Task: estimate the rev-vdW-DF2 result for monoclinic Ba2BiTaO6 (uniaxially strained by +1% along [100]).
Answer: calculated band gap 2.7 eV
Experiment gives Ba2BiTaO6 (R-3) a band gap of 3.2 eV (film, 40 nm, optical absorption).

Task: estimate the hybrid DFT (HSE06) result for Ag2CdZn3Ga2S8 (P1) (uniaxially strained by +1.5% along [010]).
Answer: calculated band gap 2.7 eV

Q: What does evGW0@r2SCAN give for lead aluminum oxide (Pb2Al2O5) (Immm)?
A: The calculated band gap is 3.9 eV.

Task: estimate the SG4 result for KVSe2 (P63/mmc) (on the lattice of KNbSe2).
Answer: calculated band gap 0.3 eV